Within SevenNet-l3i5 (machine-learned potential), ThCN (space group C2/m, No. 12) (+1% biaxial strain in the (100) plane) is found to have an average volume per atom of 17 Å³ per atom.

Ga2NSb (space group P3m1, No. 156) was studied in RPBE, where its average volume per atom equals 21 Å³ per atom.

Within LDA, Ti2Ba2Se3Te3 (space group P-6m2, No. 187) (at 2 GPa) is found to have an average volume per atom of 26 Å³ per atom.

AlScAs2 (space group R-3m, No. 166) was studied in PET-OMAD-S (machine-learned potential), where its average volume per atom equals 19 Å³ per atom.

LiCu4PAs2 (space group P4/mmm) (at 12 GPa) was studied in PET-OMAD-S (machine-learned potential), where its average volume per atom equals 16 Å³ per atom.

Within EAM (force field), Co7Fe (space group Cmm2, No. 35) (-1% uniaxial strain along [010]) is found to have an average volume per atom of 11 Å³ per atom.

Within GGA-PBEsol, MnTiSr2O6 (space group P4/mmm, No. 123) (at 12 GPa) (remark: not the ground state) is found to have an average volume per atom of 11 Å³ per atom.

Within SevenNet-l3i5 (machine-learned potential), Ru2CaSrO6 (space group I-42m, No. 121) (+0.5% biaxial strain in the (001) plane) is found to have an average volume per atom of 12 Å³ per atom.

RuIrCo (space group Imm2) (-2.4% uniaxial strain along [001]) was studied in GGA-PBE, where its average volume per atom equals 13 Å³ per atom.

Within r²SCAN, BaLiAs (space group P-6m2, No. 187) (+2.4% biaxial strain in the (0001) plane) is found to have an average volume per atom of 28 Å³ per atom.

Mo3Nb3C4 (space group P4mm, No. 99) (at 2.5 GPa) was studied in GGA-PBEsol, where its average volume per atom equals 12 Å³ per atom.

Within GGA-PBE, SnSiGe2 (space group P3m1, No. 156) (-2.4% uniaxial strain along [11-20]) is found to have an average volume per atom of 26 Å³ per atom.

ScTe (space group Fm-3m, No. 225) was studied in GGA-PBE, where its average volume per atom equals 26 Å³ per atom. In the lab, ScTe (P63/mmc) shows a volume of 24.71 Å³/atom (293 K, diffraction).

Zn2SrGe2 (space group I4/mmm, No. 139) (-1% biaxial strain in the (001) plane) was studied in GGA-PBE, where its average volume per atom equals 21 Å³ per atom.

NbWCN (space group P3m1) was studied in MACE-MPA-0 (machine-learned potential), where its average volume per atom equals 11 Å³ per atom.

Al4CaSrSi4 (space group P2/m, No. 10) was studied in RPBE, where its average volume per atom equals 22 Å³ per atom.